Compound & Symmetry & Case & Theory & Computed energy band gap [eV] & measured \\
\hline
cubic Li$_3$Sb & - & +0.8% uniaxial strain parallel to [110] & PBEsol & 0.67 & unstrained Li3Sb (β, Fm-3m): band gap = 1.25 eV \\
PtS & P4$_2$/mmc & -4.5% (001) biaxial strain & GW (G0W0 from PBE) & 0.59 & unstrained PtS (P42/mmc): band gap = 0.64 eV (thermal gap) \\
3R-CaSi$_2$ & R$\bar{3}$m & - & optB88-vdW & 0.00 & band gap = 0 eV (3-layer polytype, metallic, no gap) \\
K$_2$Te & Fm$\bar{3}$m & - & GW (G0W0 from PBE) & 3.70 & - \\
ZnO & F$\bar{4}$3m & +1.2% (001) biaxial strain & r²SCAN & 1.10 & unstrained ZnO (zinc blende, F-43m): band gap = 3.27 eV \\
AlSrSiH & P3m1 & -0.75% (0001) biaxial strain & PBEsol & 0.46 & unstrained AlSrSiH (P3m1): band gap = 0.63 eV (powder, optical absorption) \\
Ti$_2$TaC$_3$ & P$\bar{3}$m1 & - & PBE & 0.00 & - \\
Ca$_2$As & I4/mmm & - & LDA & 0.00 & - \\
Be$_2$MgN$_2$ & P$\bar{3}$m1 & -1% uniaxial strain parallel to [0001] & TPSS & 4.17 & - \\
L12 SnPt$_3$ & - & P = 3 GPa & LDA & 0.00 & - \\
auricupride (Cu$_3$Au) & - & - & PBEsol & 0.00 & band gap = 0 eV (a metal, no gap) \\
SnZnSb$_2$ & I$\bar{4}$2d & - & LDA & 0.00 & band gap = 0.4 eV (chalcopyrite) \\